Computed values

When magnesium germanium arsenide in P212121 is calculated with r2SCAN+rVV10, the density is 4.01 g/cm³ and the cohesive energy is 3.27 eV/atom.
When SrZr2VN5 in Imm2 is calculated with r2SCAN meta-GGA, the volume is 12 Å³/atom.
When SrAlO2F in P1 is calculated with r2SCAN meta-GGA, the volume is 14 Å³/atom.
When Ti3CrO in Pm-3m is calculated with r2SCAN meta-GGA, the bulk modulus is 147 GPa.
We ran r2SCAN meta-GGA on zirconia in C2/m and found that its bulk modulus is 69 GPa. In the lab, ZrO2 (P21/c) shows a bulk modulus of 159 GPa (powder, 298 K, synchrotron X-ray diffraction under hydrostatic pressure).
When Si2BAs in P-42c is calculated with HSE06 with spin-orbit coupling, the theoretical band gap is 0.0 eV.
We ran r2SCAN meta-GGA on YRh2Pt5Al4 in I4/mmm and found that its bulk modulus is 196 GPa.
We ran the RPA on a reaction (on r2SCAN's orbitals) on CoIn in P6/mmm and found that its energy given off on taking up solid S by the RPA is 1.56 eV per S atom.
We ran r2SCAN+U on Mn5SiO12 in C2/m and found that its shear modulus is 135 GPa and its Young's modulus is 345 GPa.
We ran r2SCAN meta-GGA on In2Sn3Si2 in P-1 and found that its formation energy is 0.1 eV/atom.
We ran r2SCAN+rVV10 on V2MoSe6 in P-3m1 (remark: the magnetic order is undecided) and found that its magnetic moment is 0.0 μB/atom.
When CoZn2In in Cmcm is calculated with r2SCAN meta-GGA, the density is 7.91 g/cm³, the energy above competing phases is 145 meV/atom, the cohesive energy is 2.43 eV/atom and the states at Fermi level is 0.31 per eV per atom.
When Bi4PoTe4Se in R3m is calculated with rev-vdW-DF2, the volume is 34 Å³/atom.
We ran r2SCAN meta-GGA on DyMn4Si2 in P42/mnm and found that its bulk modulus is 81 GPa.
When MgBe3SiB3P3O18 in P-6c2 is calculated with HSE06 hybrid DFT, the formation energy is -2.6 eV/atom.
When Cu3Co4O7 in R3m is calculated with r2SCAN+U, the formation energy is -1.0 eV/atom.
We ran r2SCAN meta-GGA on Li5CuO3 in Cccm and found that its magnetic moment is 0.0 μB/atom.
We ran r2SCAN meta-GGA on the (110) surface of KTcO(AsO4) in Pna21 and found that its ionization potential is 4.7 eV.
We ran r2SCAN+rVV10 on NiN2O2F4 in C2/m and found that its shear modulus is 21 GPa and its Young's modulus is 56 GPa.
When BaMnTaO5 in C2/m is calculated with r2SCAN+U, the volume is 13 Å³/atom.
When CuZnV2O6 in Cc is calculated with r2SCAN+U, the volume is 12 Å³/atom.
We ran r2SCAN meta-GGA on Sc2Re in Cmcm and found that its theoretical band gap is 0.0 eV.
When MnSnVO6 in Pbcn is calculated with r2SCAN+U+rVV10, the formation energy is -2.1 eV/atom.
We ran r2SCAN meta-GGA on K2CuMn2(SH)S3 in Pmc21 and found that its largest altermagnetic splitting is 0.25 eV, its mean altermagnetic splitting is 0.056 eV and its lead of the best altermagnetic order over the best other is 1.0 meV per magnetic atom.